Ti2TaVO8 (Pmm2), +4.5% shear strain between [100] and [001] by rSCAN → total magnetic moment per atom 0.16 μB per atom
MgZnO2 (P3m1), -2% biaxial strain in the (10-10) plane by HSE06@PBE → calculated minimum direct energy gap 3.472 eV [measured: MgZnO2 (alloy, P63mc): band gap = 4.5 eV (film)]
Sr2ZnOsO6 (P4/mmm) by PET-OMat-S (machine-learned potential) (remark: without LO-TO splitting) → highest optical phonon frequency at Γ 686 1/cm
Ge3Hf3Si5W (P2), cell parameters taken from Ti3WGe3Si5 by r2SCAN+rVV10 → N(E) within ~0.4 eV of EF 0.223 states/eV per atom
CoRhRuTa (Pmmm) by r²SCAN (remark: doubtful: it includes the strain energy of another functional's geometry) → E_f -0.28 eV atom⁻¹
In3AlP2As2 (R3m), +1.5% uniaxial strain along [1-100], other dimensions held by PBE → strain energy 1.907 meV atom⁻¹, uniaxial tensile stress (negative in compression) 1.542 GPa
N3Sc2Y (C2/m), (001) biaxial strain, ε = +1.5% by PBE → strain energy 7.182 meV atom⁻¹, ⟨σ∥⟩ (tension positive) 5.942 GPa
LiPtIn2 (Fm-3m) by optB86b-vdW → N(E) within ~0.2 eV of EF 0.246 states/eV per atom, Fermi-surface average of vF 11.03 10⁵ m/s